GGA-PBEsol gives tetragonal CdAg₅ (P4/mmm, #123) an atomic volume of 17.1 Å^3/atom. r²SCAN gives YAl2 (P6/mmm) (-2% biaxial strain in the (0001) plane) a DOS within ~0.2 eV of E_F of 0.377 states/eV per atom, a Fermi velocity averaged over the Fermi surface of 6.573 10⁵ m/s and an average in-plane stress (σ_xx + σ_yy)/2 (tensile > 0) of -3.904 GPa. HSE06 gives tetragonal Rb₂Ca₂SbBi (P4mm, #99) (using the K₂Ca₂SbBi cell parameters) a computed band gap E_g of 1.95 eV. GGA-PBEsol predicts that orthorhombic In₂B₃N₂Sb₃ (Imm2, #44) has a formation enthalpy of 0.46 eV per atom. GGA-PBEsol gives Cs2Au6Se3S (Cm) a transverse wave speed c_T in a polycrystalline solid of 0.854 km s⁻¹ and a θ_D from the mean sound velocity of 91.97 K. r2SCAN+SOC predicts that Ba3Ca (I4/mmm) (on the lattice of Ba3Sr) has a DOS within ~0.2 eV of E_F of 1.756 states/eV per atom and a Fermi velocity averaged over the Fermi surface of 1.974 10⁵ m/s. GGA-PBEsol predicts that Li2Hg2TeSe (C2/m) has a θ_D from the mean sound velocity of 132.6 K. r2SCAN+rVV10 predicts that tetragonal PbTe₂ (I4/mcm, #140) has a DOS within ~0.2 eV of E_F of 0.061 states/eV per atom. HSE06+D3(BJ) predicts that β-V₂O₅ (biaxially strained by +2.4% in the (001) plane) has an atomic volume of 11.4 Å^3/atom. Measurements on unstrained V2O5 (Pmmn) find a volume of 12.65 Å³/atom (diffraction). r²SCAN predicts that YGe3 (Cmcm) (+1.6% biaxial strain in the (010) plane) has a frequency of the lowest Γ-point optical mode (negative values denote imaginary frequencies) of 33.48 cm⁻¹. r2SCAN+D3(BJ) gives 3R-MoSe₂ (R3m, #160) (-3% axial strain along [112̄0] at fixed cross-section) (remark: without LO-TO splitting) a maximum zone-center phonon frequency (no LO-TO splitting) of 358 cm⁻¹. Experimentally, MoSe2 (2H, P63/mmc) has a highest zone-centre phonon of 353 cm⁻¹ (few layers, film, 2 layers, 300 K, confocal Raman). r²SCAN predicts that Hf2GaC (R-3m) (+1.5% uniaxial strain along [11-20], other dimensions held) (remark: without LO-TO splitting) has a maximum zone-center phonon frequency (no LO-TO splitting) of 589 cm⁻¹. LDA predicts that Ti2SiC (P4/mmm) (-0.5% uniaxial strain along [100]) has a DOS within ~0.2 eV of E_F of 0.206 states/eV per atom, a Fermi velocity averaged over the Fermi surface of 3.357 10⁵ m/s, a strain energy of 0.232 meV per atom and a σ (uniaxial, tension positive) of -1.148 GPa. HSE06 gives SnS (P63mc) a computed E_g^dir of 0.796 eV. In the lab, SnS (orthorhombic, Pnma) shows a smallest direct gap of 1.3 eV (approximate). GGA-PBEsol gives rhombohedral La₂Te₃ (R3̄c, #167) a static dielectric constant κ of 18.1. SOGGA gives WC-type NbN (remark: without LO-TO splitting) a maximum zone-center phonon frequency (no LO-TO splitting) of 557 cm⁻¹.